PBE+U run on RbNiGaF6 (space group Imma) finished: unit-cell parameter a = 7.253 Å, unit-cell parameter b = 7.388 Å, lattice constant c = 10.33 Å
PBE+D3(BJ) run on BiVS4 (space group P2/m) finished: mean density of states in a window of roughly ±0.2 eV centred on E_F = 0.348 states/eV per atom, spin polarisation near the Fermi level = 21.64 %
LDA run on MoHfP2 (space group P-3m1) finished: mean density of states in a window of roughly ±0.2 eV centred on E_F = 0.386 states/eV per atom
PBE run on Ga4S3Te3 (space group C2/m), using the Sb4S3Te3 cell parameters finished: mean density of states in a window of roughly ±0.2 eV centred on E_F = 0.392 states/eV per atom
PBEsol run on InGaO3 (space group R-3), under biaxial strain of -2.4% in the (0001) plane finished: V/N = 10.9 Å3/atom; vs lab value: unstrained InGaO3 (P63/mmc): volume = 11.42 Å³/atom (diffraction)
PBE run on Ta3AlC2 (space group P63/mmc) finished: ΔE_f = -0.63 eV per atom
PBEsol run on BST50 (BaSrTi2O6) (space group Amm2), under biaxial strain of -1% in the (010) plane finished: maximum distance from Ti to its first-shell neighbors = 2.059 Å, perpendicular strain ε_⊥ along the (010) normal = 0.513 %
HSE06@PBE run on SnSi3O8 (space group R3m), at p = 2.5 GPa finished: calculated minimum direct band gap = 5.275 eV
PBEsol run on Y2InGaO6 (space group P-6m2), under biaxial strain of +0.5% in the (10-10) plane finished: lattice constant c = 11.87 Å, ρ = 5.748 g/cm3, mean nearest-neighbor separation = 2.061 Å, shortest In–X distance (X in the first shell) = 2.072 Å, maximum distance from In to its first-shell neighbors = 2.133 Å, perpendicular strain ε_⊥ along the (10-10) normal = -0.519 %
PBE run on CoPtNi2Si4 (space group Pm) finished: V/N = 12.9 Å3/atom
r²SCAN run on TiTaAl2 (space group I4/mmm) finished: mean density of states in a window of roughly ±0.2 eV centred on E_F = 0.544 states/eV per atom, ⟨v_F⟩ = 4.721 10⁵ m/s
LDA run on Bi2Se2Te, 2D sheet, in-plane strain: +1.6%, biaxial finished: mean nearest-neighbor separation = 2.923 Å, height difference Δz between the highest and lowest atoms = 7.087 Å, shortest Se–X distance (X in the first shell) = 2.852 Å, maximum distance from Se to its first-shell neighbors = 2.852 Å
RPBE run on MgTaOs2C4 (space group P4mm) (remark: doubtful: it includes the strain energy of another functional's geometry) finished: ΔE_f = 0.46 eV per atom
MACE-MPA-0 (machine-learned potential) run on RuCo3Si4 (space group R3), strained +5.4% in shear between [1-100] and [0001] finished: energy relative to the unstrained structure = 12.89 meV per atom, stress in shear = 6.700 GPa
PBEsol run on Co3Al2GeO8 (space group Imm2), uniaxially strained by -2.25% along [100], zero transverse strain finished: mean density of states in a window of roughly ±0.4 eV centred on E_F = 0.417 states/eV per atom, spin polarisation near the Fermi level = 4.39 %, maximum local spin moment = 2.177 Bohr magnetons, energy relative to the unstrained structure = 3.957 meV per atom, uniaxial stress (+ tensile, − compressive) = -6.385 GPa
PBEsol run on Cd2Zn3S4Se (space group R3m) finished: V/N = 22.0 Å3/atom
MACE-MPA-0 (machine-learned potential) run on rock-salt InAs (space group Fm-3m) finished: Hill-averaged shear modulus G_H = 26.85 GPa, Hill Young's modulus E_H = 70.55 GPa, elastic modulus C11 = 122.9 GPa, elastic modulus C12 = 33.28 GPa, elastic modulus C44 = 18.80 GPa, ν_VRH = 0.314; vs lab value: InAs (F-43m): shear modulus = 28 GPa, Young's modulus = 74 GPa, Poisson's ratio = 0.3
PBE+D3(BJ) run on B2NP (space group Cm), +2.4% strain applied along the [001] axis finished: V/N = 9.7 Å3/atom
HSEsol run on Mo4Se7Te (space group Pm), under biaxial strain of +1.5% in the (001) plane finished: calculated band-gap energy = 1.06 eV
PBE run on Ba2HfZrO6 (space group Fm-3m) finished: ρ = 7.082 g/cm3, mean nearest-neighbor separation = 2.278 Å, unit-cell parameter a = 8.437 Å, average distance from the Ba site to its 8 nearest neighbors = 2.983 Å
PBE run on ruthenium diphosphide (RuP2) (space group Pnnm), using the RuAs2 cell parameters finished: Hill-averaged shear modulus G_H = 98.21 GPa, Hill Young's modulus E_H = 209.6 GPa, ν_VRH = 0.067, longitudinal wave speed c_L in a polycrystal = 6.345 km s⁻¹, polycrystalline shear wave velocity = 4.322 km s⁻¹
SevenNet-0 (machine-learned potential) run on HfTiSe4 (space group P2_1/m), ordered P21/m structure with 25% unlike-atom pairs finished: V/N = 22.1 Å3/atom
PBE+D3(BJ) run on NbMo3S4Se4 (space group P3m1) finished: V/N = 18.7 Å3/atom
PET-OMat-S (machine-learned potential) run on Pb3Ge3WO12 (space group R3), under biaxial strain of +2% in the (0001) plane finished: energy relative to the unstrained structure = 2.015 meV per atom, mean biaxial stress (tension positive) = 0.845 GPa